First-principles data

According to DFT (PBEsol), orthorhombic NbMo5PtAl (space group #25) has a lowest optical phonon frequency at Γ (imaginary shown as negative) of 120.5 cm^-1, a dimensionless electron–phonon coupling λ_el-ph of 0.647 and an electronic mean free path ℓ at 300 K of 2.317 nm.
According to PET-OMAD-S (machine-learned potential), monoclinic Cd2Zn2Se3Te (space group #8) has an incompressibility of 52 GPa.
According to rev-vdW-DF2, hexagonal GaBNAs (space group #187) (-1% biaxial strain in the (0001) plane) has an energy relative to the unstrained structure of 5.606 meV atom⁻¹ and an average in-plane stress (tensile positive) of -5.282 GPa.
According to SevenNet-l3i5 (machine-learned potential), tetragonal VNi2Si3 (space group #115) (remark: without LO-TO splitting) has a highest optical phonon frequency at Γ of 416 cm^-1.
According to MACE-MPA-0 (machine-learned potential), tetragonal PdNiCuIn (space group #119) has an incompressibility of 133 GPa.
At the DFT (PBEsol) level, trigonal Sc3Y2GaN6 (space group #156) (on the lattice of Sc3In2GaN6) shows a total (electronic + ionic) dielectric constant of 13.
At the HSE06 hybrid DFT level, hexagonal CrS (chromous sulfide) (space group #194) (remark: not the ground state) shows a formation energy per atom of -0.9 eV atom⁻¹. When CrS (phase not stated) is measured, the formation enthalpy is -155.64 kJ/mol, or -0.80657 eV/atom (298 K).
At the DFT-LDA level, tetragonal HfTaSi (space group #129) shows a V/N of 17 Å^3/atom.
At the GFN1-xTB (tight binding) level, trigonal GaAl2P3 (space group #156) (+3% uniaxial strain along [0001]) shows a V/N of 22 Å^3/atom.
At the HLE16 level, cubic Cs3SO4F (space group #215) shows a direction-averaged optical dielectric constant of 2.012, a polarization-averaged long-wavelength refractive index of 1.418 and an extraordinary minus ordinary refractive index of 0.000.
At the r2SCAN meta-GGA level, Si2SO3 (space group C2) shows a G_VRH of 31.72 GPa, a VRH-averaged elastic modulus E of 71.53 GPa, a highest Γ-point phonon frequency of the simulation cell of 1079 cm^-1, an energy of mixing ΔE_mix (reference states: SiS2 and SiO2, both in space group I-42d) of 60.67 meV atom⁻¹, a ν_VRH of 0.128 and a longitudinal acoustic velocity (polycrystalline average) of 5.721 km/s.
At the DFT (PBEsol) level, tetragonal SrFeN (space group #129) shows a total magnetic moment per atom of 1.0 Bohr magnetons per atom.
According to DFT (PBEsol), EuGe2-type barium silicide (remark: without LO-TO splitting) has a highest optical phonon frequency at Γ of 418 cm^-1. Experimentally, BaSi2 (orthorhombic, Pnma) has a highest zone-centre phonon of 486 cm⁻¹ (film, Raman microscopy).
According to BLYP, trigonal V6N2O (space group #162) has an electronic density of states near the Fermi level (within about 0.2 eV) of 0.748 states/eV per atom.
According to PET-OMAD-S (machine-learned potential), tetragonal Ta4Au (space group #87) has an elastic constant C44 of 80.39 GPa, a ν_VRH of 0.365, a longitudinal acoustic velocity (polycrystalline average) of 3.882 km/s, a polycrystalline transverse sound velocity of 1.790 km/s and a Debye temperature derived from elastic moduli of 231.4 K.
At the vdW-DF2 level, rhombohedral Ca2Cu3Si (space group #166) shows an electronic density of states near the Fermi level (within about 0.2 eV) of 0.508 states/eV per atom.